Computed values

Calculations on orthorhombic V₅InC₂ (Immm) with HSE06 yield a computed band gap of 0.00 eV.
With PBEsol, we obtain for the monoclinic BaAuBiSe₃(010) surface (P2₁/m) (6.4 Å thick) (remark: doubtful: the cells may differ in a second way, such as a distortion that only some of them made, so their differences needn't come from the stated change) a computed band gap of 0.85 eV.
With HSE06, we obtain for the rhombohedral In₅N₃P₂(112̄0) surface (R3m) (5.6 Å thick) a computed band gap of 1.16 eV.
Calculations on a thin film exposing the (100) face of RbIn₄I₅ (≈11-Å-thick layer, film plane {310} in the underlying cubic frame) with HSE06 yield a computed band gap of 2.48 eV.
Calculations on the rhombohedral ordered Mg₀.₅Hg₀.₅S(112̄0) surface (R3̄m) (7.9 Å thick) with LDA yield a computed band gap of 1.97 eV.
With PBEsol, we obtain for La3Al5SnO14 (P321) a computed band gap of 4.05 eV.
With HSE06, we obtain for the hexagonal ScZrCu₄Ga₂(112̄0) surface (P6̄m2) (6.2 Å thick) a computed band gap of 0.00 eV.
With GW (G0W0@r2SCAN), we obtain for YCuW2O8 (P-1) a computed band gap of 2.26 eV.
Calculations on monoclinic La₆SbTe₃S₂ (C2/m) with WC yield a computed band gap of 0.00 eV.
With HISS, we obtain for a 2D slab of monoclinic magnesium molybdate (MgMoO₄) (C2/c) (layer number N = 1) a computed band gap of 5.65 eV. Measurements on MgMoO4 (C2/m) find an optical gap of 4.97 eV (the energy at which the edge's Urbach tails converge, from 100 to 500 K, by optical absorption, on a single crystal).
Calculations on the tetragonal Sc₄ZrRh₅(110) surface (P4/mmm) (9.0 Å thick) with HSE06 yield a computed band gap of 0.00 eV.
Calculations on orthorhombic CuAgGa₄As₂Te₄ (C222) with HSEsol yield a computed band gap of 0.60 eV.
Calculations on the (110) surface of Pb4SSe2Te (P4/mmm) (15.4 Å film) with HSE06 yield a computed band gap of 0.83 eV.
With PBEsol, we obtain for tetragonal Ti₂NbAl₅ (I4/mmm) a computed band gap of 0.00 eV.
With HSE06, we obtain for tetragonal Pt₅Au₄ (I4/mmm) a computed band gap of 0.00 eV.
Calculations on a 2D slab of monoclinic RhTeBr (P2₁/m) (thickness of 2 layers) with HSE12s yield a computed band gap of 1.19 eV.
With HSE12, we obtain for rhombohedral NiGaSn₂O₆ (R3) a computed band gap of 0.00 eV.
Calculations on the monoclinic Pt₅Al(110) surface (C2/m) (10.9 Å thick) with HSE06 yield a computed band gap of 0.00 eV.
Calculations on orthorhombic V₃Pd₆CuAg₂ (Cmmm) with BEEF-vdW yield a computed band gap of 0.00 eV.
Calculations on the hexagonal ScAu₅(101̄0) surface (P6̄2m) (13.0 Å thick) with HSE06 yield a computed band gap of 0.00 eV.
With vdW-DF2, we obtain for BaCu2Al (Pmmn) a computed band gap of 0.00 eV.
Calculations on CsNaCuP (P21/m) with evGW0@r2SCAN yield a computed band gap of 1.15 eV.
Calculations on the hexagonal Ti₄AlSnC₂(112̄0) surface (P6̄m2) (7.7 Å thick) with HSE06 yield a computed band gap of 0.00 eV.
Calculations on the monoclinic FrCuAs(010) surface (C2/m) (6.2 Å thick) with HSE06 yield a computed band gap of 0.40 eV.
Calculations on monoclinic Sc₆P₂As₃Sb (C2/m) with r2SCAN+SOC yield a computed band gap of 0.00 eV.
Calculations on the monoclinic TiTaO₄(010) surface (P2₁/c) (9.4 Å thick) with r2SCAN+rVV10 yield a computed band gap of 0.51 eV.
With HSE06, we obtain for the orthorhombic RuCo₄Ni(010) surface (Amm2) (6.3 Å thick) a computed band gap of 0.00 eV.
Calculations on double perovskite Ca₂CrSbO₆ with WC yield a computed band gap of 0.93 eV.
With HSE06, we obtain for tetragonal Zr₂RuPd (P4/mmm) a computed band gap of 0.00 eV.
Calculations on Bi2Sb2Ga2Te9 (C2/m) with rev-vdW-DF2 yield a computed band gap of 0.00 eV.
Calculations on a (001) film of YS (about 11 Å thick, with Mn for the outermost Y) with HSE12s yield a computed band gap of 0.00 eV.
With r2SCAN, we obtain for a thin film exposing the (110) face of MgScAu₂ (roughly 9 angstroms thick) a computed band gap of 0.00 eV.